La2S3 [#62]
functional: revTPSS
longitudinal speed of sound: 4.96 km/s
transverse speed of sound: 2.71 km/s
Debye temperature: 308 K
experiment: Debye temperature 317 K (α)

cubic CaCl3Cs
functional: rev-vdW-DF2
volume: 31 Å³ per atom

cubic BaTiO3 [Pm-3m]
functional: DFT-HSE06
volume: 13 Å³ per atom
experiment: volume 12.89 Å³/atom (diffraction)

RuSe2 [#205]
functional: RPBE
volume: 18 Å³ per atom
experiment: volume 17.41 Å³/atom (diffraction)

alpha-Ti [#194]
functional: SCAN
elastic constant C33: 193 GPa
elastic constant C44: 49.7 GPa
elastic constant C66: 55.8 GPa
experiment: C33 180.7 GPa (single crystal), C44 46.5 GPa (experimental value quoted from Landolt-Börnstein), C66 35.2 GPa (hexagonal, single crystal, 298 K)

B33 ZrNi [Cmcm]
functional: PBE+D3
volume: 16 Å³ per atom
experiment: volume 16.65 Å³/atom (diffraction)

NaS2Yb [#166]
functional: vdW-DF-cx
lattice constant a: 3.909 Å
lattice constant c: 19.755 Å
experiment: a = 3.91, c = 20 Å (diffraction)

MgO, geometry optimized with r2SCAN
functional: an optimally tuned hybrid
computed least direct gap: 8.20 eV
experiment: band gap 8.0 eV (NaCl type)

D022 Pt3V
functional: r²SCAN+D3
formation energy: -0.5 eV per atom
experiment: formation enthalpy -110 kJ/mol, or -0.284 eV/atom (direct synthesis calorimetry at 1473 K)

Cl4OW [#79]
functional: r²SCAN+D3
remark: D3 may have made this false; the highest of several in any direction
LO phonon at Γ: 921 cm⁻¹

W
functional: BLYP
volume: 17 Å³ per atom
experiment: volume 15.85 Å³/atom (298 K, diffraction)

TeZn, structure relaxed with r2SCAN+rVV10
functional: DFT-HSE06
remark: on the structure from r²SCAN+rVV10
electronic permittivity: 7.33
experiment: electronic permittivity 7.28 (sphalerite)

Cr2O4Si [#70]
functional: DFT-PBE
remark: in its own antiferromagnetic order
net magnetic moment: 0.0 μB per atom

CaC2 [I4/mmm]
functional: r²SCAN0
volume: 16 Å³ per atom
experiment: CaC2 (P-1): volume 16.32 Å³/atom (diffraction)

pyrochlore AgO3Sb
functional: optB86b-vdW
lattice constant a: 10.355 Å
experiment: a = 10.27 Å (powder X-ray diffraction)

Na2O7W2 [#64]
functional: revPBE
formation energy: -2.1 eV per atom
experiment: formation enthalpy -574.8 kcal/mol (298 K)

Bi3CsSe5 [#62]
functional: r²SCAN+D3
lattice constant a: 22.625 Å
lattice constant b: 4.151 Å
lattice constant c: 12.422 Å
experiment: a = 22.74, b = 4.171, c = 12.472 Å (293 K, diffraction, on the paper's own axes)

NbO6Sr2Yb [#14]
functional: DFT-HSE06
static dielectric constant: 32
experiment: static permittivity 31 (ceramic, microwave frequency)

B3NO10Pb3 [#62]
functional: r²SCAN0
computed band gap: 5.6 eV

zircon-type GdO4V
functional: vdW-DF2
spin moment of Gd: 6.84 μB

scheelite-type CaMoO4
functional: PBE+D3
remark: of the electrons alone, at long wavelengths
refractive index: 1.99
birefringence: 0.00646
experiment: refractive index 1.974 (powellite, tetragonal, at 589 nm), size of the birefringence 0.011 (powellite, at 589 nm)

rutile F2Zn
functional: DFT-HSE06
remark: the highest of several in any direction
LO phonon at Γ: 493 cm⁻¹

2H-S2Sn
functional: BEEF-vdW
isotropic shear modulus: 14.8 GPa
isotropic Young's modulus: 37.0 GPa
isotropic Poisson's ratio: 0.251
elastic constant C11: 106 GPa
elastic constant C12: 26.6 GPa
elastic constant C13: 5.8 GPa

orthorhombic ErFeO3
functional: PBE+U
volume: 11 Å³ per atom
experiment: volume 11.15 Å³/atom (diffraction)